First-principles data

When LiBSe2 (P-4m2) (face: (0 0 1)) is calculated with a learned potential, on slabs that it relaxed and DFT didn't, the area-weighted surface energy of the Wulff shape (MLIP-relaxed slabs, no DFT relaxation) is 0.24 J/m², the fractional contribution of the dominant facet family to the Wulff surface area, using MLFF-relaxed rather than DFT-relaxed slabs is 58 %, the flatness of the Wulff polyhedron based on surface slabs relaxed only with a machine-learned force field is 1, the elongation of the equilibrium crystal shape from slabs relaxed with a machine-learned potential rather than DFT is 1.3, the Wulff shape sphericity (MLIP-relaxed slabs, no DFT relaxation) is 0.91 and the Wulff area fraction of {001} from slabs relaxed with a machine-learned potential and not with DFT is 0.00 %.
When MgCdTe2 (I-42d) is calculated with HSE, the calculated minimum direct energy gap is 2.39 eV.
When Ag (C2/m) is calculated with GGA-PBEsol, the volume per atom is 18 Å^3/atom. In the lab, Ag (Fm-3m) shows a volume of 16.87 Å³/atom (diffraction).
When the Ca3Mn2(CN2)5 (51-1) surface (C2/m, no. 12) (against: CdTe) is calculated with HSE06, as a correction to r2SCAN+rVV10, the HSE06 ionization potential is 4.87 eV and the HSE06 electron affinity is 0.73 eV.